[PBEsol] vanadium indium oxide VIn3O6 in R3, #146, no spin: lattice parameter a = 5.457 Å, unit-cell edge length c = 14.01 Å, mass per unit volume = 6.773 g/cm3, mean distance to the closest neighbouring atom = 2.019 Å
[PBEsol] Ni4Sn3Sb in Cm: lattice parameter a = 7.835 Å, lattice parameter b = 10.03 Å, unit-cell edge length c = 3.930 Å, mass per unit volume = 8.842 g/cm3, mean distance to the closest neighbouring atom = 2.540 Å, ∠(a, c) of the conventional cell = 119.9 degrees
[r2SCAN] barium strontium niobium oxide Ba3SrNb2O9 in P-3m1, #164, +1.2% uniaxial strain along [11-20]: lattice parameter a = 5.967 Å, unit-cell edge length c = 7.608 Å, mass per unit volume = 5.830 g/cm3, mean distance to the closest neighbouring atom = 2.172 Å, shortest Nb–X distance (X in the first shell) = 1.891 Å, first-shell Nb bond distance (max.) = 1.897 Å
[HSE06+D3] C4O2Se4 in P21/c, #14, -0.75% biaxial strain in the (010) plane: lattice parameter a = 4.163 Å, lattice parameter b = 12.25 Å, unit-cell edge length c = 7.965 Å, mass per unit volume = 3.255 g/cm3, mean distance to the closest neighbouring atom = 1.500 Å, shortest O–X distance (X in the first shell) = 1.202 Å
[PBEsol] magnesium cerium iron oxide MgCe2FeO6 in C2/m, #12, at 6 GPa (remark: doubtful): lattice parameter a = 9.346 Å
[HSE06] ordered Ga0.2Al0.8As0.4Sb0.6 in I-4m2, #119, -1% biaxial strain in the (001) plane: lattice parameter a = 4.182 Å, unit-cell edge length c = 30.14 Å, mass per unit volume = 4.364 g/cm3, mean distance to the closest neighbouring atom = 2.564 Å, shortest As–X distance (X in the first shell) = 2.495 Å, first-shell As bond distance (max.) = 2.504 Å
[r2SCAN] palladium nickel germanide PdNi6Ge4 in P3m1, #156: lattice parameter a = 3.959 Å, unit-cell edge length c = 10.48 Å, mass per unit volume = 8.743 g/cm3, mean distance to the closest neighbouring atom = 2.371 Å
[r2SCAN] ordered W0.4Mo0.6N in P-6m2, #187: lattice parameter a = 2.859 Å, unit-cell edge length c = 14.40 Å, mass per unit volume = 11.82 g/cm3, mean distance to the closest neighbouring atom = 2.168 Å
[r²SCAN+D3(BJ)] ordered Hf0.75Zr0.25S1.25Te0.75 in P3m1, #156: lattice parameter a = 3.743 Å, unit-cell edge length c = 25.02 Å, mass per unit volume = 6.398 g/cm3, mean distance to the closest neighbouring atom = 2.627 Å, shortest S–X distance (X in the first shell) = 2.523 Å, first-shell S bond distance (max.) = 2.565 Å
[PBEsol] Eu4Sb2O in I4/mmm, #139, +0.8% biaxial strain in the (001) plane: lattice parameter a = 4.804 Å, unit-cell edge length c = 16.41 Å, mass per unit volume = 7.607 g/cm3, mean distance to the closest neighbouring atom = 2.726 Å, shortest O–X distance (X in the first shell) = 2.402 Å, first-shell O bond distance (max.) = 2.402 Å; vs lab value: unstrained Eu4Sb2O (I4/mmm): a = 4.919, c = 17.124 Å
[HSE06+D3] carbon disulphide in Cmce, #64, -2.4% biaxial strain in the (001) plane: lattice parameter a = 6.475 Å, lattice parameter b = 5.439 Å, mass per unit volume = 1.445 g/cm3, mean distance to the closest neighbouring atom = 1.542 Å, shortest C–X distance (X in the first shell) = 1.542 Å, first-shell C bond distance (max.) = 1.542 Å; vs lab value: CS2 (Cmce): a = 6.344, b = 5.524, c = 8.997 Å (single crystal, 143 K, single-crystal X-ray diffraction, on the paper's own axes); unstrained CS2 (Cmce): density 1.554 g/cm³
[PBEsol] Np-Pt compound NpPt in Cmcm, #63, +3% biaxial strain in the (001) plane: lattice parameter a = 4.028 Å, lattice parameter b = 10.60 Å, unit-cell edge length c = 4.047 Å, mass per unit volume = 16.61 g/cm3, mean distance to the closest neighbouring atom = 2.846 Å, shortest Pt–X distance (X in the first shell) = 2.846 Å
[r²SCAN+D3(BJ)] VSCl in C2/m, -1.6% uniaxial strain along [010]: lattice parameter a = 11.91 Å, lattice parameter b = 3.190 Å, unit-cell edge length c = 5.727 Å, mass per unit volume = 3.639 g/cm3, mean distance to the closest neighbouring atom = 2.330 Å, shortest S–X distance (X in the first shell) = 2.269 Å
[PBEsol] lithium iridium silver oxide LiIr2AgO6 in R3, #146, +2% uniaxial strain along [11-20]: lattice parameter a = 5.291 Å, unit-cell edge length c = 12.94 Å, mass per unit volume = 9.334 g/cm3, mean distance to the closest neighbouring atom = 1.985 Å, shortest O–X distance (X in the first shell) = 1.962 Å, first-shell O bond distance (max.) = 2.112 Å
[PBEsol] sodium cobalt sulfide Na2CoS2 in Ibam, #72: lattice parameter a = 6.193 Å, lattice parameter b = 11.36 Å, unit-cell edge length c = 5.475 Å, mass per unit volume = 2.916 g/cm3, mean distance to the closest neighbouring atom = 2.469 Å
[rVV10] C6H8N8S8 in C2/m, #12, at 3 GPa: lattice parameter a = 14.78 Å, lattice parameter b = 10.64 Å, unit-cell edge length c = 4.760 Å, mass per unit volume = 2.056 g/cm3, mean distance to the closest neighbouring atom = 1.357 Å
[r²SCAN+D3(BJ)] BiSeI in P21/m, +1% biaxial strain in the (100) plane: lattice parameter a = 6.708 Å, lattice parameter b = 4.268 Å, unit-cell edge length c = 7.602 Å, mass per unit volume = 6.335 g/cm3, mean distance to the closest neighbouring atom = 2.946 Å, shortest I–X distance (X in the first shell) = 3.243 Å; vs lab value: unstrained BiSeI (Pnma): density 7.16 g/cm³ (298 K, X-ray)
[HSE06] ZnGaAsS in R3m: lattice parameter a = 3.941 Å, unit-cell edge length c = 19.25 Å, mass per unit volume = 4.658 g/cm3, mean distance to the closest neighbouring atom = 2.383 Å, shortest As–X distance (X in the first shell) = 2.417 Å, first-shell As bond distance (max.) = 2.449 Å
[r2SCAN] Nb-V compound Nb5V2 in I4/mmm, #139, -3.6% biaxial strain in the (001) plane: lattice parameter a = 3.109 Å, unit-cell edge length c = 23.40 Å, mass per unit volume = 8.315 g/cm3, mean distance to the closest neighbouring atom = 2.730 Å, shortest V–X distance (X in the first shell) = 2.611 Å, first-shell V bond distance (max.) = 3.394 Å
[r2SCAN] Ba-Ni-Pb compound BaNiPb2 in Cmcm, #63, +0.5% uniaxial strain along [100]: lattice parameter a = 4.980 Å, lattice parameter b = 18.87 Å, unit-cell edge length c = 4.835 Å, mass per unit volume = 8.924 g/cm3, mean distance to the closest neighbouring atom = 2.869 Å, shortest Ba–X distance (X in the first shell) = 3.624 Å
[r²SCAN+D3(BJ)] Nb3TeI7 in P3m1, #156, +0.8% uniaxial strain along [11-20]: lattice parameter a = 7.671 Å, unit-cell edge length c = 6.937 Å, mass per unit volume = 6.052 g/cm3, mean distance to the closest neighbouring atom = 2.808 Å, shortest Nb–X distance (X in the first shell) = 2.706 Å, first-shell Nb bond distance (max.) = 3.069 Å
[r2SCAN] Hf-Ti-Pt-Ni compound HfTiPt3Ni3 in Fmmm, #69, at 1.5 GPa: lattice parameter a = 7.555 Å, lattice parameter b = 7.692 Å, unit-cell edge length c = 15.18 Å, mass per unit volume = 14.87 g/cm3, mean distance to the closest neighbouring atom = 2.630 Å, shortest Ni–X distance (X in the first shell) = 2.616 Å
[HSE06] Zn2PN3 in Cmc21, #36: lattice parameter a = 9.361 Å, lattice parameter b = 5.464 Å, unit-cell edge length c = 4.921 Å, mass per unit volume = 5.377 g/cm3, mean distance to the closest neighbouring atom = 1.755 Å, shortest N–X distance (X in the first shell) = 1.607 Å; vs lab value: a = 9.418, b = 5.44, c = 4.948 Å (powder X-ray diffraction, on the paper's own axes)
[r2SCAN] Yb-Pd-Pt compound YbPd2Pt in P4/mmm, #123: lattice parameter a = 4.103 Å, mass per unit volume = 14.27 g/cm3, first-shell Yb bond distance (max.) = 2.901 Å
[PBEsol] Zn2SiO4 in I-42d, -3% uniaxial strain along [001]: lattice parameter a = 7.117 Å, unit-cell edge length c = 6.244 Å, mass per unit volume = 4.680 g/cm3, mean distance to the closest neighbouring atom = 1.735 Å, shortest Zn–X distance (X in the first shell) = 1.958 Å, first-shell Zn bond distance (max.) = 1.961 Å; vs lab value: unstrained Zn2SiO4 (I-42d): a = 7.007, c = 6.464 Å (diffraction structure refinement); unstrained Zn2SiO4 (willemite, R-3): density 4 g/cm³ (specific gravity of mineral)
[r2SCAN] SrLaCuS3 in Cmcm, +0.8% uniaxial strain along [010]: lattice parameter a = 4.047 Å, lattice parameter b = 13.07 Å, unit-cell edge length c = 10.83 Å, mass per unit volume = 4.478 g/cm3, mean distance to the closest neighbouring atom = 2.554 Å, shortest La–X distance (X in the first shell) = 2.868 Å
[r2SCAN] TaNbN2 in Cm, at 12 GPa: lattice parameter a = 13.18 Å, lattice parameter b = 3.100 Å, unit-cell edge length c = 5.349 Å, mass per unit volume = 10.04 g/cm3, mean distance to the closest neighbouring atom = 1.949 Å, shortest N–X distance (X in the first shell) = 1.940 Å
[rev-vdW-DF2] WOBr2I2 in P1, #1: lattice parameter a = 7.000 Å, lattice parameter b = 7.014 Å, unit-cell edge length c = 7.596 Å, mass per unit volume = 5.910 g/cm3, mean distance to the closest neighbouring atom = 2.363 Å
[r²SCAN+D3(BJ)] C24H18N6 in P-1, #2, at 0.5 GPa: lattice parameter a = 6.640 Å, lattice parameter b = 8.358 Å, mass per unit volume = 1.451 g/cm3, mean distance to the closest neighbouring atom = 1.154 Å, shortest C–X distance (X in the first shell) = 1.081 Å, first-shell C bond distance (max.) = 1.488 Å; vs lab value: C24H18N6 (P-1): a = 6.899, b = 8.655, c = 9.67 Å (single crystal, 298 K, single-crystal X-ray diffraction, on the paper's own axes)
[rev-vdW-DF2] γ-GeSe in P63mc: lattice parameter a = 3.789 Å, unit-cell edge length c = 15.47 Å, mass per unit volume = 5.235 g/cm3, mean distance to the closest neighbouring atom = 2.577 Å; vs lab value: GeSe (P63mc): a = 3.73 Å (nanostructure, electron diffraction and STEM); GeSe (orthorhombic, Pnma): density 5.6 g/cm³ (298 K)
[r2SCAN] Zn4P6N12S in I-43m, #217, -1.5% uniaxial strain along [111]: lattice parameter a = 8.148 Å, mass per unit volume = 3.977 g/cm3, mean distance to the closest neighbouring atom = 1.722 Å, shortest P–X distance (X in the first shell) = 1.622 Å, first-shell P bond distance (max.) = 1.628 Å, ⟨ε_⊥⟩ = 0.373 %; vs lab value: unstrained Zn4P6N12S (cubic, I-43m): a = 8.204 Å; unstrained Zn4P6N12S (cubic, I-43m): density 3.86 g/cm³ (X-ray density from lattice parameter)
[r²SCAN+D3(BJ)] TiSn2Pt2Se10 in C2/m, at 6 GPa: lattice parameter a = 32.05 Å, lattice parameter b = 3.683 Å, unit-cell edge length c = 5.327 Å, mass per unit volume = 7.739 g/cm3, mean distance to the closest neighbouring atom = 2.530 Å, shortest Ti–X distance (X in the first shell) = 2.547 Å